DFT results

optB86b-vdW, Reuss's bound, as under hydrostatic pressure predicts that strontianite (SrCO3) (Pnma) has a bulk elastic modulus of 61 GPa. In the lab, it shows a bulk modulus of 59 GPa (strontianite (aragonite type), single crystal, 298 K, adiabatic, aggregate from single-crystal stiffnesses, Brillouin spectroscopy). rVV10 gives B2 AgMg a bulk elastic modulus of 66 GPa. Experimentally, it has a bulk modulus of 67.6 GPa (beta', single crystal, 150 K, from single-crystal elastic constants). r²SCAN+rVV10 predicts that calcite-type CMgO3 has a bulk elastic modulus of 122 GPa. In the lab, it shows a bulk modulus of 114 GPa (Voigt-Reuss-Hill average of ultrasonic constants). vdW-DF3-opt2 gives PrAlO3 (R-3c) a bulk elastic modulus of 197 GPa. r²SCAN0 gives NbIr (P4/mmm) a bulk elastic modulus of 300 GPa. Experiment gives NbIr (P4/mmm) a bulk modulus of 301 GPa (CuAu type). GGA-PBEsol predicts that fcc Cu has a bulk elastic modulus of 169 GPa. In the lab, Cu (Fm-3m) shows a bulk modulus of 140 GPa (cold-drawn). AM05 gives hexagonal Lu (P6_3/mmc, no. 194) a bulk elastic modulus of 49 GPa. Experimentally, it has a bulk modulus of 47.6 GPa (CRC handbook value). B3LYP predicts that cubic Cl2Sr has a bulk elastic modulus of 34 GPa. In experiments on Cl2Sr (Fm-3m), the bulk modulus is 34.3 GPa (195 K, from ultrasonic pulse-echo elastic constants). r²SCAN+D3 predicts that rhombohedral Na3Li(SO4)2·6H2O (R3c, no. 161) has a bulk elastic modulus of 36 GPa. PBE0 predicts that zircon-type CeO4V has a bulk elastic modulus of 118 GPa. Experimentally, CeO4V (I41/amd) has a bulk modulus of 125 GPa (zircon, powder, 300 K, high-pressure synchrotron XRD). r²SCAN+rVV10 gives rock-salt CsF (Fm-3m, no. 225) a bulk elastic modulus of 29 GPa. Experiment gives it a bulk modulus of 23.89 GPa (NaCl structure, 298 K, from single-crystal elastic constants). OFR2 gives chalcopyrite CuGaSe2 (I-42d) a bulk elastic modulus of 72 GPa. Experiment gives it a bulk modulus of 71 GPa (chalcopyrite). rVV10, Reuss's bound, as under hydrostatic pressure gives rutile GeO2 a bulk elastic modulus of 191 GPa. In experiments on it, the bulk modulus is 258 GPa (rutile, K' fixed at 7). GGA-PBE gives antifluorite BBe2 (Fm-3m, no. 225) a bulk elastic modulus of 147 GPa. Experimentally, it has a bulk modulus of 124 GPa (298 K, adiabatic). revTPSS gives chalcopyrite CuGaS2 (I-42d, no. 122) a bulk elastic modulus of 81 GPa. Measurements on it find a bulk modulus of 96 GPa (chalcopyrite). rVV10 predicts that rock-salt BaS (Fm-3m) has a bulk elastic modulus of 46 GPa. Measurements on BaS (Fm-3m) find a bulk modulus of 55.1 GPa (powder, isothermal, pressure derivative assumed 5.5, static compression). vdW-DF-cx predicts that tetragonal BaMn2P2 (I4/mmm, no. 139) has a bulk elastic modulus of 96 GPa. GGA-PBEsol gives cubic KNbO3 a bulk elastic modulus of 191 GPa. In experiments on KNbO3 (Amm2), the bulk modulus is 142 GPa (high-pressure X-ray diffraction). vdW-DF2 predicts that K2Zn(CN)4 (Fd-3m) has a bulk elastic modulus of 20 GPa. revPBE+D3 predicts that chalcopyrite AlCuS2 (I-42d, no. 122) has a bulk elastic modulus of 92 GPa. When it is measured, the bulk modulus is 94 GPa (chalcopyrite). rVV10 predicts that Y-124 (Ba2Cu4O8Y) has a bulk elastic modulus of 110 GPa. Experimentally, it has a bulk modulus of 112 GPa (124, 301 K, high-pressure x-ray diffraction). B3LYP gives inverse spinel In2MgS4 (Imma, no. 74) a bulk elastic modulus of 67 GPa. PBE0 predicts that rock-salt SY (Fm-3m, no. 225) has a bulk elastic modulus of 103 GPa. Measurements on SY (Fm-3m) find a bulk modulus of 93 GPa (powder, high-pressure energy-dispersive XRD). HSEsol predicts that cubic Co3O4 (Fd-3m, no. 227) has a bulk elastic modulus of 252 GPa. When it is measured, the bulk modulus is 190 GPa.